Within PBEsol, GaBSF4 [F-43m] is found to have a density ρ of 3.690 g/cc, a mean nearest-neighbour distance of 1.831 Å, a length of lattice vector a of 6.976 Å and an average distance from the Ga site to its 16 nearest neighbors of 2.939 Å. NiPtIr2Si4 [Pm, #6] was studied in r2SCAN, where its length of lattice vector a equals 5.386 Å, its length of lattice vector b equals 3.475 Å, its cell parameter along the c axis equals 5.980 Å, its density ρ equals 11.13 g/cc, its mean nearest-neighbour distance equals 2.377 Å and its ∠(a, c) of the conventional cell equals 90.11 degrees. Within PBE+D3(BJ), In3Ag2Au [Amm2, #38] is found to have a formation energy of 0.00 eV atom⁻¹. Within PBE, AlGa2ScO6 [P4/mmm, #123] is found to have an electronic density of states near the Fermi level (within about 0.2 eV) of 0.628 states/eV per atom. tetragonal perovskite SRO [I4/mcm, #140] (uniaxial ε_[110] = +2.4%, ε⊥ = 0) was studied in LDA (remark: doubtful), where its energy difference ΔE with respect to the unstrained lattice equals 5.352 meV/atom. BaCdW2O8 [I-4] was studied in PET-MAD-S 1.6 (machine-learned potential), where its bulk modulus equals 82 GPa. ordered Ga0.5Al0.5N [P3m1, #156] was studied in SevenNet-0 (machine-learned potential), where its elastic stiffness c44 equals 90.75 GPa, its Poisson's ratio νH in the Hill approximation equals 0.276, its empirically estimated Vickers hardness equals 14.89 GPa, its isotropic aggregate VP equals 8.287 km/s, its transverse elastic wave velocity in the polycrystal equals 4.610 km/s and its Debye temperature from elastic constants equals 684.0 K. Pt4Ru [I4/mmm, #139] (-1.5% isotropic strain within the (001) plane) was studied in PBE, where its average volume per atom equals 15.0 Å³ per atom. A nanosheet of gallium(II) sulfide was studied in HSE06@PBE, where its ionisation energy equals 6.84 eV. Ni3Pt3Fe2 [P4mm, #99] (+2% isotropic strain within the (001) plane) was studied in PBEsol, where its length of lattice vector a equals 3.820 Å, its cell parameter along the c axis equals 6.982 Å, its density ρ equals 14.22 g/cc, its mean nearest-neighbour distance equals 2.515 Å, its shortest Ni nearest-neighbour distance equals 2.450 Å and its largest Ni–ligand distance in the first coordination shell equals 2.701 Å. BiSn [R-3m, #166] was studied in PBEsol, where its electronic density of states near the Fermi level (within about 0.2 eV) equals 0.606 states/eV per atom and its average band velocity magnitude at EF equals 11.47 10⁵ m/s. HfO2 [P42/nmc] was studied in PET-OMAD-S (machine-learned potential), where its G_Hill equals 72.82 GPa, its isotropic Young's modulus in the Voigt–Reuss–Hill (VRH) scheme equals 192.8 GPa, its elastic stiffness c11 equals 371.7 GPa, its elastic stiffness c12 equals 216.5 GPa, its elastic stiffness c13 equals 57.31 GPa and its elastic stiffness c33 equals 293.1 GPa. When HfO2 (P21/c) is measured, the shear modulus is 109.2 GPa (powder, sonic resonance at room temperature). When HfO2 (phase not stated) is measured, the Young's modulus is 220 GPa. cubic aluminum arsenide (-3% isotropic strain within the (110) plane) was studied in PBEsol, where its theoretical minimum direct energy gap equals 1.898 eV. In experiments on unstrained AlAs (zincblende, F-43m), the smallest direct gap is 3.02 eV (300 K, earlier measurement quoted from literature). SnLiMg [F-43m, #216] was studied in PBEsol, where its electronic density of states near the Fermi level (within about 0.2 eV) equals 0.425 states/eV per atom and its average band velocity magnitude at EF equals 8.394 10⁵ m/s. Within LDA, In3Mg [P4/mmm, #123] (initialized in the P4/mmm phase) is found to have a bulk modulus of 46 GPa. AlGa2InP4 [Pm, #6] was studied in PET-OMAD-S (machine-learned potential), where its average volume per atom equals 21.4 Å³ per atom.